DFT results

Experiment gives RhP2 (P21/c) a density of 6.053 g/cm³ (arsenopyrite, 298 K) and a = 5.74, b = 5.79, c = 5.83 Å (powder, on the paper's own axes). CoSb2-type rhodium diphosphide was studied in DFT-r2SCAN, where its ρ$_{calc}$ equals 6.115 g/cm³, its average nearest-neighbor distance equals 2.243 Å, its a equals 6.271 Å, its b equals 4.847 Å, its lattice parameter c equals 7.113 Å and its β angle of the conventional unit cell equals 124.1 degrees. Within DFT-HSE06, BaCa$_{3}$Ge$_{4}$Zn$_{4}$ (No. 12) (uniaxially strained by -1.6% along [001]) is found to have a density of states N(E) averaged over approximately E$_{F}$ ± 0.4 eV of 0.139 states/eV per atom, a strain energy of 2.429 meV/atom and a tension-positive uniaxial stress of -2.056 GPa. Within PET-OMAD-S (machine-learned potential), As$_{2}$CSc$_{2}$Y$_{2}$ (No. 139) is found to have a lowest optical phonon frequency at Γ (imaginary shown as negative) of 93.20 1/cm. In the lab, LaSeF (P63/mmc) shows a band gap of 2.81 eV (powder, diffuse reflectance). Within DFT-HSE06, lanthanum fluoride selenide (No. 194) is found to have a calculated smallest direct gap of 2.629 eV.